Crystal, Space group, System, Functional, Remark, Calculated band gap [eV], measured
Sc2InS, R3m, "+1.12% shear, axes [0001] and [1-100]", PBEsol, -, 0.0, -
SnCl2F, I4/mmm, -, evGW@r²SCAN, -, 3.9, -
indium monosulfide (InS), P63/mmc, -, DD-r²SCANH, -, 2.2, "InS (Pnnm): band gap 1.9 eV (single crystal, 300 K, optical measurements)"
TiVMn4, P-3m1, -, HSE06, -, 0.0, -
CuIn2AlO5, P3m1, -, BEEF-vdW, -, 0.0, -
ScTiTa2O8, P2, -, mBEEF, -, 0.0, -
wurtzite-kesterite Ag2ZnSiS4, -, -, SCAN, -, 2.2, "band gap 3.28 eV (monoclinic, direct)"
BaTiAs2O8, P-3, +4.5% biaxial strain parallel to (0001), HSE06, -, 4.2, -
Ga5N2P2Sb, I-4m2, -, PBEsol, -, 0.0, -
Ba2CaNAs, P4/mmm, -, PBEsol, -, 0.0, -
rock-salt InN, Fm-3m, -, HSEsol, -, 0.9, "InN (phase not stated): band gap 0.7 eV (298 K, low doping, approximate)"
La2NiAlO6, R-3, spin polarisation off, HSE06, -, 0.0, -
tetragonal tungsten trioxide, P4/ncc, "ε_[001] = -1.5%, uniaxial", r²SCAN, doubtful: the cell's symmetry or starting geometry may have kept it from a lower structure, 0.9, unstrained WO3 (P21/c): band gap 2.75 eV (crystalline)
MgZnS2, Pmc21, "ε_[010] = -3.6%, uniaxial", HSE06, -, 3.7, -
C6Cl2N2S4, P21/c, "+2.4% (001) biaxial strain, out-of-plane dimension fixed", r²SCAN+D3(BJ), -, 1.0, -
Cs3TaSe4, I-42m, P = 1.5 GPa, optB86b-vdW, -, 2.2, -